DFT results

[LDA] Nb2MnSi6 in C222, +3% biaxial strain in the (001) plane, other dimensions held: magnetization M = 0.10 μB per atom
[GGA-PBEsol] Ni4As3Bi in Pmm2, -1% uniaxial strain along [100]: density of states within about 0.2 eV of the Fermi energy = 0.631 states/eV per atom
[GGA-PBEsol] vacancy-ordered double perovskite Cs2SnBr6 in Fm-3m (remark: doubtful): orientationally averaged effective hole mass (harmonic average) = 1.119 m_0
[PBE+D3(BJ)] Bi4S3Te3 in R3m, -0.5% biaxial strain in the (0001) plane: unit cell dimension a = 4.166 Å, cell parameter along the c axis = 58.01 Å, density ρ = 7.513 g/cc, average nearest-neighbor distance ⟨d_NN⟩ = 2.949 Å, shortest S–X distance (X in the first shell) = 2.769 Å, longest S bond length in the first coordination shell = 3.000 Å
[GFN1-xTB (tight binding)] Si2C3 in R3m: mean atomic volume = 10.4 Å³ per atom
[HSE06@PBE] ZrSnSSe3 in P3m1, -1% biaxial strain in the (0001) plane: theoretical band gap = 1.15 eV
[PBE+D3(BJ)] ordered WSe0.25Te1.75 in Pm, monoclinic, (001)-plane biaxial strain: -3% (remark: doubtful: the average over energy may be far from the value at the Fermi level itself, and can even change the other way): density of states within about 0.4 eV of the Fermi energy = 0.272 states/eV per atom
[revPBE+D3(BJ)] rock-salt LaAs in Fm-3m, +0.5% uniaxial strain along [111] (remark: without LO-TO splitting): ω_max(Γ) = 144 cm⁻¹
[GGA-PBE] SiGe in Cm, -1.6% biaxial strain in the (010) plane (remark: without LO-TO splitting): ω_max(Γ) = 481 cm⁻¹ [expt.: Si0.5Ge0.5 (diamond-type random alloy, Fd-3m): highest zone-centre phonon 490 cm⁻¹ (film, 300 K, Raman scattering)]
[mBJ] Sc2AsPO8 in I-4m2, +1.5% biaxial strain in the (001) plane, other dimensions held (remark: doubtful: the k-points may have missed a band edge, or a crossing of bands): effective mass of electrons = 1.05 m_0
[GGA-PBE] ordered Si0.5Sn0.5 in P6_3mc, hexagonal: ΔE (vs. P-3m1 phase) = -82.94 meV per atom
[r2SCAN+rVV10] Ta2HfSi6 in C222, orthorhombic: density of states within about 0.2 eV of the Fermi energy = 0.198 states/eV per atom
[r²SCAN] cassiterite (stannic oxide): E_f = -1.88 eV per atom [expt.: formation enthalpy -577.6 kJ/mol (tetragonal, 298.15 K)]
[LDA] zinc silicon nitride in P3m1, trigonal, under 3 GPa pressure: minimum optical phonon frequency ω_min at the Γ point (imaginary modes negative) = 167.6 cm⁻¹
[HSE03] LaNaTi2O6 in P4/mmm: theoretical minimum direct band gap = 3.421 eV
[WC] CuNiF4 in Cmmm, orthorhombic, under uniaxial strain of -3% in the [100] direction: magnetization M = 0.31 μB per atom
[LDA] Hf2Ti2S4TeSe3, 2D sheet, uniaxial Δa/a_0 = +1.5%, with a the shortest lattice vector (remark: doubtful: the gap is so narrow that the bands may be crossed or inverted): theoretical minimum direct band gap = 0.078 eV
[GGA-PBE] Hf5MnSn3 in P63/mcm: mean atomic volume = 20.8 Å³ per atom
[GFN1-xTB (tight binding)] rock salt indium(III) nitride in Fm-3m, cubic (remark: without LO-TO splitting): ω_max(Γ) = 256 cm⁻¹ [expt.: InN (F-43m): highest zone-centre phonon 457 cm⁻¹ (film, Raman scattering)]
[r²SCAN] lanthana in P6/mmm, hexagonal: theoretical minimum direct band gap = 2.426 eV [expt.: La2O3 (C-form, Ia-3): optical gap 5.6 eV (film, onset of strong absorption, UV absorption edge)]
[PBE+U] AgHgFeF6 in P-31c, trigonal: E_f = -2.00 eV per atom
[PET-OMAD-S (machine-learned potential)] lonsdaleite germanium, [1-100]–[0001] shear strain: +4.5% (remark: without LO-TO splitting): ω_max(Γ) = 285 cm⁻¹ [expt.: unstrained Ge (4-layer polytype, P63/mmc): highest zone-centre phonon 299 cm⁻¹ (powder, Raman)]
[GGA-PBEsol] Hf3Mo2CrN6 in P3m1, trigonal, under uniaxial strain of -1% in the [11-20] direction (remark: not the ground state): magnetization M = 0.16 μB per atom
[GGA-PBE] HfZrO4 in I41/a, +1.5% uniaxial strain along [001]: mean atomic volume = 11.6 Å³ per atom
[GGA-PBE] TaNbVN3 in P3m1, trigonal, under 4 GPa pressure: theoretical band gap = 0.00 eV
[GGA-PBEsol] Fe2CoPdNi4 in Pmmm, orthorhombic: mean atomic volume = 11.2 Å³ per atom
[WC] γ-triphosphorus pentanitride: mean atomic volume = 9.4 Å³ per atom [expt.: volume 9.25 Å³/atom (diffraction)]
[GGA-PBEsol] TaVO4 in I4_1md, tetragonal: E_f = -2.70 eV per atom
[r2SCAN+rVV10] In3GaSe3S in P3m1, trigonal: mean atomic volume = 27.4 Å³ per atom
[GGA-PBEsol] GeSb2Se4, 2D sheet (remark: doubtful): E_vac − E_CBM = 4.78 eV
[HSE06@PBE] Ge2HfZrO6 in R3m, rhombohedral, under 6 GPa pressure: theoretical band gap = 4.80 eV
[AM05] Fe5Co3 in Im-3m: magnetization M = 2.30 μB per atom